First-principles data

compound; space group; system; method; remark; result; experiment
Ba₂MgAu₆Si; R-3m; (10-10) facet, 7.8 Å film; LDA; -; electronic density of states near the Fermi level (within about 0.2 eV) 0.337 states/eV per atom; -
scandium aluminate (ScAlO₃); P2₁/m; (010) facet, 9.7 Å film; HSE06; -; "mean nearest-neighbour (NN) spacing 1.821 Å; z_max − z_min of the slab's atomic positions 8.237 Å; minimum nearest-neighbour distance 1.682 Å"; -
cesium tetrafluoroarsenate(III) (CsAsF₄); C2; (100) facet, 15.2 Å film; HSEsol+SOC; -; ionization potential (IP) 7.73 eV; -
Sc₃BPb; R-3m; Mg(Pb), 1 in 7; PBEsol; -; substitutional energy 2.43 eV; -
Ti₃Ru₃Ni₂Al₂; Amm2; (010) facet, 4.1 Å film; HSE06; doubtful: it includes the strain energy of another functional's geometry; specific surface energy 2.31 J/m2; -
Nb₂Si₃C₅; P3m1; N(C) (site 3 of 5), 1 in 20; rev-vdW-DF2; -; electronic density of states near the Fermi level (within about 0.4 eV) 0.335 states/eV per atom; -
Ba8Ca; I4/mmm; (100) surface, 12.8 Å film; HSE12s; -; WF 2.33 eV; -
PdSn; P6₃/mmc; -; N12; -; "electronic density of states near the Fermi level (within about 0.2 eV) 0.493 states/eV per atom; mean carrier speed at the Fermi energy 7.921 10⁵ m/s"; -
CaMgLaPt2; F222; -; SCAN+rVV10; -; "electronic density of states near the Fermi level (within about 0.4 eV) 0.505 states/eV per atom; alloy formation enthalpy from the I4/mmm parent compounds Mg₂LaPt₂ and Ca₂LaPt₂ 20.05 meV/atom"; -
hP12-tungsten diboride; P6₃/mmc; Au(W), 25% Au; HISS; -; electronic density of states near the Fermi level (within about 0.4 eV) 0.206 states/eV per atom; -
HgSe; Cmc21; -; SOGGA; -; "Hill-averaged shear modulus GH 13.84 GPa; Young's modulus (Voigt–Reuss–Hill average) 38.18 GPa; polycrystalline Poisson's ratio ν (Hill average) 0.380; aggregate compressional wave velocity VP 2.966 km/s; aggregate shear-wave velocity VS 1.307 km/s; θD from the mean sound velocity 143.6 K"; HgSe (F-43m): shear modulus 14.8 GPa (isotropic average of measured elastic constants), Poisson's ratio 0.361 (isotropic average of measured elastic constants), Debye temperature 151 K (from elastic constants, 10 MHz pulse-echo elastic constants)
nickel germanide (NiGe); P2₁3; -; HSE06; -; calculated Eg 0.00 eV; -